r2SCAN meta-GGA run on tetragonal Nb2FeB2 (P4/mbm) finished: crystal density = 7.65 g/cm^3, energy above the convex hull of competing phases = 19 meV/atom, cohesive energy = 6.64 eV atom⁻¹, density of states at the Fermi level = 0.32 per eV per atom
r2SCAN meta-GGA run on orthorhombic Ca2TmCu6Ge6 (Fmmm), (133) slab finished: surface energy per unit area = 0.98 J/m²
r²SCAN+rVV10 run on orthorhombic Rb3InBi2 (Ibam) finished: cell volume per atom = 44.7 Å3/atom
r2SCAN meta-GGA run on α-quartz SiO2 (P3121) finished: cell volume per atom = 12.6 Å3/atom; vs experimental value: volume = 12.56 Å³/atom (diffraction)
r2SCAN meta-GGA run on Tm2Cu2Hg (P4/mbm), (201) surface finished: surface energy per unit area = 1.20 J/m²
HSE06 hybrid DFT run on hexagonal KAs4O6(N3) (P6/mmm) finished: theoretical Eg^dir = 4.46 eV, theoretical Eg^SOC = 4.02 eV, crystal density = 3.37 g/cm^3, energy above the convex hull of competing phases = 126 meV/atom
r2SCAN meta-GGA run on YbB12 (Fm-3m) finished: magnetic moment per atom = 0.00 μB per atom
r²SCAN+rVV10 run on CuAlSnSe4 (I-4) finished: cell volume per atom = 24.6 Å3/atom
band alignment (HSE06, as a correction to r²SCAN+rVV10) run on Sr3Sc2O6 (I4/mmm), (001) surface (remark: about 0.5 eV less on a face of like energy) finished: conduction-band discontinuity with respect to InP (HSE06 hybrid functional, lowest-energy surface) = 2.80 eV
r²SCAN with the RPA's correction run on Cr2SiB2 (Cmmm) finished: RPA-corrected average energy of a set of vacancies = 0.93 eV
r2SCAN meta-GGA run on triclinic Nb48NiSi15 (P1) finished: bulk modulus B = 190 GPa
r2SCAN meta-GGA run on triclinic Cs8Mg4(TeO4)(SeO4)7·24H2O (P1) finished: magnetic moment per atom = 0.00 μB per atom
r2SCAN meta-GGA run on NaNdO2 (I41/amd), (001) surface (remark: 4f levels left out) finished: valence band maximum below the vacuum level = 3.75 eV
r²SCAN+rVV10 run on tetragonal ordered Mg0.2Hg0.4Cd0.4Te (I-4m2), Rb_i defect (remark: may include the filling of a band, with the framework broken) finished: binding energy for single-Rb insertion = 0.35 eV
r2SCAN meta-GGA run on orthorhombic CeNiGa2 (Cmmm) finished: cell volume per atom = 18.9 Å3/atom
r2SCAN meta-GGA run on fresnoite-type Ba2VSi2O8, (100) slab, on: anion finished: H adsorption energy at an anion site = -0.44 eV
a search for hops corrected in HSE06 (with a learned potential, which alone relaxed some or all structures) run on HfSiO4 (F-43m) finished: copper interstitial migration energy along the most favorable pathway (HSE06) = 0.755 eV
r²SCAN+rVV10 run on Cs4SrSn3Se9 (R3), (02-21) surface finished: surface energy per unit area = 0.43 J/m²
r2SCAN meta-GGA run on tetragonal Ir3InGa2 (P4/mmm) finished: shear elastic modulus = 81 GPa, Young's modulus E = 216 GPa
HSE06 hybrid DFT run on monoclinic GeSi2O6 (C2/c) finished: theoretical Eg^dir = 6.76 eV, theoretical Eg^SOC = 6.68 eV, crystal density = 2.79 g/cm^3, energy above the convex hull of competing phases = 21 meV/atom
r²SCAN+rVV10 run on rhombohedral La2Mg7 (R-3m) finished: ΔEf = -0.09 eV atom⁻¹
r2SCAN meta-GGA run on tetragonal ErIrP (I41md), (110) slab finished: E_vac − EF = 3.87 eV
r2SCAN meta-GGA run on tetragonal ordered FeGa0.25Al0.75 (I4/mmm), (112) slab finished: E_vac − EF = 4.47 eV
G₀W₀@r²SCAN, with spin-orbit coupling where it matters, averaged at 300 K, over all directions run on orthorhombic BaGeO3 (P212121), start: r²SCAN, carriers: electrons finished: average electron effective mass (G0W0) = 0.38 m_e
r2SCAN meta-GGA run on Sm2PdGa3 (Cm), (001) surface finished: surface energy per unit area = 1.05 J/m²
r2SCAN meta-GGA run on Zr6Pd7Ga16 (Fm-3m) finished: ΔEf = -0.63 eV atom⁻¹
r2SCAN meta-GGA run on BaPt3Ga5 (Cmcm) finished: crystal density = 10.15 g/cm^3, energy above the convex hull of competing phases = 26 meV/atom, cohesive energy = 4.42 eV atom⁻¹, density of states at the Fermi level = 0.37 per eV per atom
HSE06 hybrid DFT run on Y2ZnS4 thiospinel finished: theoretical Eg^dir = 1.64 eV, theoretical Eg^SOC = 1.61 eV
r²SCAN, against HSE06's band edges run on trigonal ordered Mg0.125Zn0.875O (P3m1), Bi_Mg defect finished: deepest defect energy level (above the VBM or below the CBM, whichever is closer) = 0.46 eV
r²SCAN+rVV10 run on tetragonal AgAl3As2Se2 (P-4m2) finished: cell volume per atom = 23.5 Å3/atom
r2SCAN meta-GGA run on BiSb2Te3 (P-3m1) finished: ΔEf = -0.16 eV atom⁻¹
r²SCAN+rVV10 run on tetragonal Mn3FeCo4 (P4/mmm) finished: ΔEf = -0.17 eV atom⁻¹